Simulation summary

Q: What does MS2 give for B2NP [P-4m2, tetragonal]?
A: The conduction-band effective mass is 0.31 m_0.

Q: What does GGA-PBEsol give for SrPb2Br5Cl [Cm] (on the lattice of CaPb2Br5Cl)?
A: The computed min. direct gap is 3.350 eV.

Q: What does PET-OMat-S+D3(BJ) (machine-learned potential) give for Sb6S3Se2Te4 [Cm, monoclinic] (under an applied pressure of 4.5 GPa)?
A: The lowest ω_opt(Γ) (< 0 if imaginary) is 45.62 cm⁻¹.

Task: estimate the LDA result for Cu2HgSiSTeSe2 [Cm, monoclinic].
Answer: cell volume per atom 22.0 Å³/atom

Task: estimate the r²SCAN result for ZnSe [R3m, rhombohedral].
Answer: cell volume per atom 22.8 Å³/atom
Experimentally, ZnSe (F-43m) has a volume of 22.76 Å³/atom (diffraction).

Task: estimate the r²SCAN result for Sr2IrCd [Cm, monoclinic].
Answer: DOS near EF (about ±0.4 eV) 0.591 states/eV per atom and max. Γ phonon freq. (computed cell) 178.3 cm⁻¹

Task: estimate the GGA-PBEsol result for 1T-PdSe2 [P-3m1] (at 15 GPa).
Answer: a 3.633 Å, c 4.410 Å, ρ_calc 8.711 g/cm3, mean nearest-neighbor separation 2.457 Å, shortest Pd–neighbor distance in the first coordination shell 2.457 Å and longest Pd bond length in the first coordination shell 2.457 Å
When PdSe2 (distorted pyrite-type orthorhombic, Pbca) at ambient pressure is measured, the density is 6.77 g/cm³.

Q: What does LDA give for LuSc3O6 [R3] (remark: doubtful)?
A: The harmonic mean of the directional hole effective masses is 1.887 m_0.

Q: What does GGA-PBEsol give for SrCuBi [P63/mmc, hexagonal]?
A: The cell volume per atom is 26.8 Å³/atom.

Task: estimate the HSE06 result for zincblende CdO.
Answer: computed min. direct gap 0.993 eV
In the lab, CdO (Fm-3m) shows a smallest direct gap of 2.2 eV.

Q: What does optB88-vdW give for SrMgZnGa2 [I-4m2, tetragonal] (under an applied pressure of 1 GPa)?
A: The DOS near EF (about ±0.2 eV) is 0.419 states/eV per atom.

Task: estimate the PET-OMat-S (machine-learned potential) result for BaCuGaSi2 [I-4m2, tetragonal].
Answer: lowest ω_opt(Γ) (< 0 if imaginary) 52.20 cm⁻¹

Task: estimate the r²SCAN result for Ga2Al2P3Sb [Amm2].
Answer: lowest ω_opt(Γ) (< 0 if imaginary) 57.89 cm⁻¹, average lattice thermal conductivity at 300 K 27.32 W m⁻¹ K⁻¹ and Tr(κL)/3 at 300 K with zero isotopic mass variance 28.00 W m⁻¹ K⁻¹

Task: estimate the r²SCAN result for NbPt4 [I4/m, tetragonal].
Answer: ρ_calc 18.58 g/cm3, mean nearest-neighbor separation 2.776 Å, a 6.304 Å, c 3.929 Å and mean bond length between the Nb site and its 12 nearest neighbours 2.798 Å

Q: What does GGA-PBEsol give for TiZnGa2 [P4/mmm]?
A: The bulk resistivity at room temperature is 7.5 μΩ·cm.

Task: estimate the rVV10 result for inverse perovskite Ti3InN (-1% (001) biaxial strain).
Answer: cell volume per atom 15.0 Å³/atom

Task: estimate the HSE06 result for CaCu3B [P-6m2] (remark: doubtful: it includes the strain energy of another functional's geometry).
Answer: formation energy per atom 0.25 eV atom⁻¹

Q: What does r²SCAN give for BaTiF6 [Fm-3m, cubic]?
A: The ρ_calc is 2.785 g/cm3, the mean nearest-neighbor separation is 1.963 Å, the a is 8.936 Å and the mean bond length between the Ti site and its 6 nearest neighbours is 1.872 Å.

Task: estimate the rigid-ion Morse (force field) result for Al4GeSiO10 [Amm2] (remark: doubtful: it relaxed to a cell whose proportions differ from the given one's by over 8%).
Answer: cell volume per atom 9.6 Å³/atom

Task: estimate the r²SCAN result for InGaB2N4 [Amm2, orthorhombic].
Answer: cell volume per atom 9.3 Å³/atom

Q: What does HSE06 give for InAuSb2 [Cmmm] (remark: doubtful: it includes the strain energy of another functional's geometry)?
A: The formation energy per atom is -0.03 eV atom⁻¹.

Task: estimate the rev-vdW-DF2 result for NaHSe [Amm2, orthorhombic].
Answer: harmonic mean of the directional hole effective masses 0.834 m_0

Q: What does PET-OMat-S (machine-learned potential) give for MgWO4 [I41/a, tetragonal]?
A: The max. Γ phonon freq. (computed cell) is 839.0 cm⁻¹.

Q: What does r²SCAN give for Mg2Pb2SnS5 [R3m, rhombohedral]?
A: The conduction-band effective mass is 0.33 m_0.